Computed values

| compound | symmetry | case | theory | remark | result | experimental value |
|---|---|---|---|---|---|---|
| zinc-blende ZnS | - | - | LDA | - | calculated direct gap Eg,dir 2.385 eV | band gap = 3.6 eV (sphalerite, at Γ) |
| CdZn3Se2Te2 | Pm | at 1.5 GPa | LDA | - | calculated band-gap energy 0.64 eV | - |
| strontium silver arsenide SrAg₄As₂ | R3̄m | - | SCAN | doubtful: it includes the strain energy of another functional's geometry | enthalpy of formation -0.37 eV per atom | - |
| niobium molybdenum nitride NbMoN₂ | P6₃/mmc | biaxial ε∥ = +1.5%, (0001) plane | GGA-PBE | - | lattice parameter along the a axis 2.932 Å; lattice parameter c 11.49 Å; D_calc 8.419 g cm⁻³; average distance from each atom to its closest neighbor 2.194 Å; minimum first-shell distance around N 2.167 Å; longest N bond length in the first coordination shell 2.275 Å | - |
| Yb | P6₃/mmc | - | GGA-PBEsol | doubtful | mean density of states in a window of roughly ±0.2 eV centred on EF 2.846 states/eV per atom | - |
| Al₂NP | P3m1 | -2.4% [11̄00] uniaxial strain | PET-OMAD-S (machine-learned potential) | - | lowest q = 0 optical phonon frequency ν_opt (minus sign if imaginary) 142.3 cm^-1 | - |
| calcium scandium bismuth oxide Ca₂ScBiO₆ | P4/mmm | at the lattice parameters of Sr₂ScBiO₆ | GGA-PBE | - | average distance from each atom to its closest neighbor 2.209 Å; average distance from the Ca site to its 12 nearest neighbors 2.978 Å | - |
| Ta3AlC2 | P63/mmc | - | AM05 | - | mean density of states in a window of roughly ±0.4 eV centred on EF 0.191 states/eV per atom | - |
| zinc-blende AlP | F-43m | - | PBE0 | - | calculated direct gap Eg,dir 4.758 eV | smallest direct gap = 3.6 eV (cubic, 4.2 K, at Γ point) |
| Fe3Co10Ni | P3m1 | - | GGA-PBEsol | - | lattice parameter along the a axis 2.454 Å; lattice parameter c 28.20 Å; D_calc 9.206 g cm⁻³; average distance from each atom to its closest neighbor 2.438 Å | - |
| SnGe2SiO8 | Cmmm | - | MACE-MPA-0 (machine-learned potential) | without LO-TO splitting | highest phonon wavenumber at q = 0 (without LO–TO splitting) 817 cm^-1 | - |
| CdSbS₂Br | C2/m | -3% [100] uniaxial strain | r²SCAN | - | lattice parameter along the a axis 12.68 Å; length of lattice vector b 3.968 Å; lattice parameter c 9.902 Å; D_calc 5.045 g cm⁻³; average distance from each atom to its closest neighbor 2.606 Å; minimum first-shell distance around S 2.488 Å | CdSbS2Br (C2/m): a = 12.938 Å (293.15 K, X-ray diffraction, on the paper's own axes) |
| Nb3CO2 | P-3m1 | on the lattice of Nb3CN2 | GGA-PBEsol | - | mean density of states in a window of roughly ±0.2 eV centred on EF 0.401 states/eV per atom | - |
| Ag2Co2TeO6 | C2/m | - | PBE+U | - | lattice parameter along the a axis 5.387 Å; length of lattice vector b 9.358 Å; lattice parameter c 6.450 Å; β (conventional cell) 101.8 ° | - |
| BaPbOS | R3m | -2% [0001] uniaxial strain | GGA-PBE | - | lattice parameter along the a axis 4.142 Å; lattice parameter c 20.06 Å; D_calc 6.562 g cm⁻³; average distance from each atom to its closest neighbor 2.772 Å; minimum first-shell distance around Pb 2.880 Å; longest Pb bond length in the first coordination shell 2.931 Å | - |
| strontium calcium tin oxide SrCaSn₂O₆ | I4̄2m | - | MACE-MPA-0 (machine-learned potential) | - | mean atomic volume 13.3 Å^3/atom | - |
| MgGeAs2 | P3m1 | - | LDA | - | mean atomic volume 24.5 Å^3/atom | - |
| BaGaGeH | P3m1 | biaxial ε∥ = +4.5%, (112̄0) plane | WC | - | mean atomic volume 22.2 Å^3/atom | - |
| yttrium scandium nitride Y₂Sc₃N₅ | C2/m | biaxial ε∥ = -0.75%, (001) plane | GGA-PBEsol | - | mean atomic volume 12.3 Å^3/atom | - |
| ordered SnSe₁.₂₅S₀.₇₅ | Cm | biaxial ε∥ = +1%, (010) plane | LAK | doubtful | directionally averaged hole effective mass (harmonic mean) 0.694 mₑ | - |
| ordered Hf₀.₅Ti₀.₅S₂ | Cmmm | biaxial ε∥ = +4.5%, (001) plane | GGA-PBE | - | energy relative to the unstrained structure 33.45 meV per atom; direction-averaged in-plane stress σip (positive for tension) 5.320 GPa | - |
| cesium manganese iron sulfide Cs₂MnFeS₄ | Imm2 | -3% (001) biaxial strain, out-of-plane dimension fixed | optB88-vdW | not the ground state | total magnetic moment per atom 0.53 μ_B/atom | - |
| bct Si | I4/mmm | - | LDA | - | arithmetic mean of the Voigt and Reuss shear moduli 45.60 GPa; Young's modulus (Voigt–Reuss–Hill average) 116.7 GPa; elastic constant C11 144.0 GPa; elastic constant C12 62.58 GPa; elastic constant C13 48.40 GPa; elastic constant C33 192.4 GPa | Si (Fd-3m): shear modulus = 63.7 GPa (300 K, sqrt(C44(C11-C12)/2) from single-crystal constants); Si (phase not stated): Young's modulus = 164 GPa (polycrystal, indentation modulus, as-grown fluidized-bed granules, nanoindentation) |
| NbPtNi2Si4 | Pm | - | PET-OMat-S (machine-learned potential) | - | enthalpy of formation -0.38 eV per atom | - |
| SnHfSiO6 | P2 | +3% uniaxial strain along [010] | HSE06@PBE | - | calculated band-gap energy 5.30 eV | - |
| BiSb₅Te₉ | - | sheet, uniaxially strained in-plane by -1%, normal to a shortest lattice vector | HSE06@PBE | - | electron affinity (EA) 4.14 eV | - |
| Be-Ga compound Be₃Ga | P6̄m2 | - | PET-OMAD-S (machine-learned potential) | doubtful: it relaxed to a cell whose proportions differ from the given one's by over 8% | mean atomic volume 10.6 Å^3/atom | - |
| indium aluminum nitride In₅AlN₆ | Cm | pressurized to 5 GPa | HSE06@PBE | - | calculated direct gap Eg,dir 1.236 eV | - |
| scandium gallium aluminum nitride Sc₃Ga₂AlN₆ | Cm | pressurized to 12 GPa | r2SCAN+D3(BJ) | - | me* 0.71 mₑ | - |
| titanium tin selenide TiSnSe₄ | Cmmm | - | SCAN | - | mean density of states in a window of roughly ±0.2 eV centred on EF 0.204 states/eV per atom | - |
| ordered In₀.₅Al₀.₅Sb | F4̄3m | - | GGA-PBEsol | - | D_calc 5.019 g cm⁻³; average distance from each atom to its closest neighbor 2.715 Å; lattice parameter along the a axis 12.68 Å | - |
| tantalum niobium phosphide TaNb₂P₃ | Cm | - | LDA | doubtful: it includes the strain energy of another functional's geometry | enthalpy of formation -1.07 eV per atom | - |